{"formula": "trigonal Cs2GeF6", "sg": "P-3m1", "measured": "Cs2GeF6 (Fm-3m): highest zone-centre phonon = 614 cm⁻¹ (powder, Raman)", "xc": "r2SCAN", "remark": "without LO-TO splitting", "ω_max(Γ) [1/cm]": 597}
{"formula": "trigonal Rb2HfF6", "sg": "P-3m1", "xc": "r2SCAN+rVV10", "remark": "without LO-TO splitting", "ω_max(Γ) [1/cm]": 594}
{"formula": "cubic K3GaF6", "sg": "Fm-3m", "xc": "r2SCAN", "remark": "without LO-TO splitting", "ω_max(Γ) [1/cm]": 565}